hybrid DFT (HSE06) gives cubic AuK6O2I (space group Fm-3m, #225) a computed bandgap energy of 2.20 eV.
r2SCANh gives monoclinic PtSiS (space group P21, #4) a computed bandgap energy of 1.63 eV.
hybrid DFT (HSE06) predicts that cubic Th3As4 (space group I-43d, #220) has a computed bandgap energy of 0.61 eV. In the lab, it shows a band gap of 0.43 eV (experimental value quoted from the Gmelin handbook).
HSE06 with spin-orbit coupling gives orthorhombic lead bismuth oxyiodide (PbBiO2I) (space group Cmcm, #63) a computed bandgap energy of 2.51 eV. Experimentally, PbBiO2I (alloy, I4/mmm) has a band gap of 2.39 eV (optical absorption edge).
DD-r2SCANH predicts that monoclinic AlLi5S4 (space group P21/m, #11) has a computed bandgap energy of 5.71 eV.
DFT (r2SCAN) predicts that tetragonal HgFeKAs (space group P4/nmm, #129) has a computed bandgap energy of 0.00 eV.
hybrid DFT (HSE06) predicts that tetragonal TiRb4Te4 (space group I-42m, #121) has a computed bandgap energy of 2.30 eV.
r2SCAN+rVV10 predicts that tetragonal NdKTe4 (space group P4/nbm, #125) (remark: 4f levels left out) has a computed bandgap energy of 0.42 eV.
hybrid DFT (HSE06) predicts that orthorhombic BaRbBr3 (space group Pnma, #62) has a computed bandgap energy of 5.64 eV.
DFT (r2SCAN) predicts that orthorhombic VMnO4 (space group Imma, #74) has a computed bandgap energy of 0.90 eV.
hybrid DFT (HSE06) predicts that orthorhombic ZnMg3S4 (space group Cmmm, #65) has a computed bandgap energy of 2.32 eV.
hybrid DFT (HSE06) predicts that trigonal terbium(III) oxide (Tb2O3) (space group P-3m1, #164) (remark: 4f levels left out) has a computed bandgap energy of 5.74 eV. Experiment gives Tb2O3 (Ia-3) a band gap of 3.8 eV.